{"formula": "Hf3TiS8", "sg": "P2/m", "case": "sheet, 2 layers", "xc": "r2SCAN+D3(BJ)", "mean distance to the nearest neighbour [Å]": 2.481, "height between the outermost atoms [Å]": 8.756, "mean spacing of the layers [Å]": 5.847}
{"formula": "clausthalite (lead selenide)", "case": "(001) surface plane, 15.3 Å film", "xc": "PBEsol", "mean distance to the nearest neighbour [Å]": 2.930, "distance between the film's outermost nuclei [Å]": 12.07, "shortest distance between two atoms [Å]": 2.881}
{"formula": "Li3CrO4", "sg": "Pmn21", "case": "F substituting for O (site 2 of 3), 6.25% F", "xc": "TASK", "remark": "doubtful", "net spin moment of the cell [μB]": 5}
{"formula": "W₂GeSi₃", "sg": "Amm2", "case": "(010) surface plane, 6.9 Å film", "xc": "PET-OMAD-S (machine-learned potential)", "surface energy [J/m2]": 2.12}
{"formula": "half-Heusler ScNiSb", "xc": "r2SCAN", "calculated widest gap near the Fermi level [eV]": 0.336, "calculated gap between filled and empty levels [eV]": 0.336, "observed": "band gap 0.38 eV (Arrhenius fit of resistivity)"}
{"formula": "K₂MgZnF₆", "sg": "Fm-3m", "case": "neutral magnesium-on-potassium antisite, 30-atom cell", "xc": "revPBE+D3", "remark": "doubtful", "net spin moment of the cell [μB]": 0.000, "largest spin moment on one atom [μB]": 0.000}
{"formula": "ZrSnTe₄", "sg": "P2/m", "case": "neutral interstitial tin, 24-atom cell, from the pure elements", "xc": "PBE+D3(BJ)", "formation energy [eV]": -0.24}
{"formula": "NaCl-type tin monosulfide", "case": "lead substitutional on tin, 1 in 16", "xc": "PW91", "calculated gap between filled and empty levels [eV]": 0.030}